- L11 CuPt in R3̄m, external pressure of 10 GPa: DFT (r2SCAN) calculated band gap 0.00 eV
- hcp yttrium: DFT (PBE) mean atomic volume 32.8 Å3/atom [measured: volume = 33.18 Å³/atom (diffraction)]
- half-Heusler CdLiN in F4̄3m: DFT-LDA calculated band gap 0.00 eV
- MAX-phase CGeTi₂, (0001) plane strained biaxially by +3%, remaining dimensions unchanged: DFT (PBE) electronic DOS in a window of about ±0.2 eV centered on the Fermi energy 0.419 states/eV per atom
- Al₂GaPSb₂ in Cm: PET-MAD-S 1.6 (machine-learned potential) θD from the mean sound velocity 317.6 K
- rock-salt rubidium iodide, external pressure of 4 GPa: DFT (PBE) hole effective mass mh* harmonically averaged over directions 0.794 mₑ
- wurtzite AlN in P63mc, +0.5% biaxial strain in the (10-10) plane: DFT (PBEsol) bulk modulus B0 197 GPa [measured: AlN (wurtzite, P63mc): bulk modulus = 208 GPa (powder, high-pressure XRD)]
- RuPtAgAl in F-43m: DFT (PBEsol) elastic modulus C44 93.87 GPa, orientationally averaged unscreened plasma frequency 4.866 eV, (ρλ)_avg over directions 7.925 10⁻¹⁶ Ω m², νH 0.376, longitudinal sound velocity vl (polycrystalline) 4.787 km s⁻¹, vt (polycrystal) 2.133 km s⁻¹
- FeB-type lanthanum monosilicide: DFT-LDA mean atomic volume 24.6 Å3/atom [measured: volume = 25.16 Å³/atom (diffraction)]
- boron phosphide in P6₃/mmc: PET-MAD-S 1.6 (machine-learned potential) heat of formation 0.94 eV per atom [measured: BP (cubic, F-43m): formation enthalpy = -29 kcal/mol (295 K, from violet phosphorus)]
- antifluorite lithium sulfide in Fm3̄m: rev-vdW-DF2 (remark: without LO-TO splitting) highest optical phonon frequency at Γ 382 cm^-1 [measured: highest zone-centre phonon = 373 cm⁻¹ (powder, Raman spectroscopy)]
- AlB2-type scandium diboride: DFT (r2SCAN) product of resistivity and electron mean free path in the ab plane 9.935 10⁻¹⁶ Ω m², ρλ product along [001] 12.13 10⁻¹⁶ Ω m²